First-principles data

At the DFT (r2SCAN) level, Al1 Mg2 N1 O2 (#139) shows a ΔEf of -2.39 eV atom⁻¹. At the G0W0 with spin-orbit coupling level, Al1 Ca2 Nb1 O6 (#146) shows a calculated electronic band gap of 6.22 eV. According to hybrid DFT (HSE06), Mg2Sc2Ti2O9 (P-3c1) has a net magnetization of 0.00 Bohr magnetons per atom. According to HSE06 with spin-orbit coupling, Bi4TeS5 (P2/m) has a calculated electronic band gap of 0.56 eV. According to DFT (PBEsol), the (001) surface of Ca3Sc4O9 (C2/m) has a specific surface energy of 1.15 J m⁻². According to r2SCAN+rVV10, Mg4HfTi3N8 (R-3m) has a volume of 10.1 Å3/atom. According to DFT (r2SCAN), Fe1 Ni3 (#194) has a volume of 10.8 Å3/atom. In the lab, Fe1 Ni3 (Pm-3m) shows a volume of 11.14 Å³/atom (diffraction). According to r2SCANh, In1 Li3 Mo8 O32 Pr4 (#5) (remark: 4f levels left out) has a calculated electronic band gap of 1.55 eV. According to hybrid DFT (HSE06), LiSr4GdAg6(AsO4)6 (P-1) has a calculated electronic band gap of 3.07 eV. According to hybrid DFT (HSE06), Li4Ca4Si2S5 (P-3m1) has a calculated electronic band gap of 1.45 eV. According to r2SCAN+rVV10, As4 Mo16 Sr1 Ta18 (#123) (spin polarization neglected) has a volume of 17.5 Å3/atom. According to DFT (r2SCAN), KGd(CO3)2 (C2/c) (remark: the magnetic order is undecided) has a maximum local magnetic moment of 6.88 μB, a saturation magnetization of 0.00 T and a magnetic energy difference ΔE = E_other − EFM (lowest-energy other order) of 0.0 meV per magnetic atom. According to DD-r2SCANH with spin-orbit coupling, Hf1 N4 W2 (#60) has a calculated electronic band gap of 1.38 eV. According to DFT (r2SCAN), PbFCl-type DyOCl (remark: 4f moments left out) has a net magnetization of 0.00 Bohr magnetons per atom. Measurements on it find a saturation moment per atom of 3.067 μB (tetragonal PbFCl-type, single crystal, in a saturating field, along a, 2 K, magnetometry). At the r2SCAN+rVV10 level, TlBaMg2VO4(PO4)2 (P-3) shows a bulk modulus K of 67 GPa. According to r2SCAN+rVV10, O3 Te1 Zr2 (#129) has a bulk modulus K of 83 GPa.